First-principles data

With r²SCAN with independent particles and HSE06's gap, at 589 nm, we obtain for KCuThSe3 (Cmcm, no. 63) (gap: HSE06, wavelength: 589, thickness: 500) a refractive index at 589 nm (for photon energies below the direct gap) of 2.59 and a birefringence at 589 nm (if below the direct band gap) of 0.302.
With PBEsol, we obtain for LaBiNb2O8 (C2) a mass density of 6.90 g/cm^3.
With HSE06, we obtain for Zn2SeCl2 (I-4m2, no. 119) a calculated min. direct gap of 3.13 eV.
Calculations on Cs2OsWO8 (I-42m) (gap: own, wavelength: 589, thickness: 500) with r²SCAN with independent particles and r²SCAN's gap, at long wavelengths yield a static refractive index in the independent-particle approximation of 2.00 and a long-wavelength birefringence in the independent-particle approximation of 0.068.
Calculations on K2PtBr6 (I4/m) with r2SCAN yield a mean atomic volume of 30.9 Å³ per atom. Experimentally, K2PtBr6 (Fm-3m) has a volume of 30.80 Å³/atom (diffraction).
With r2SCAN, we obtain for Mg3ZnO4 (Pm-3m, no. 221) a magnetization M of 0.00 μ_B/atom.
With r2SCAN, we obtain for LuTiB4 (P6/mmm) a mean atomic volume of 9.7 Å³ per atom.
Calculations on Ge2P2Se6 (R-3, no. 148) with r²SCAN+rVV10 yield a formation enthalpy of -0.15 eV atom⁻¹.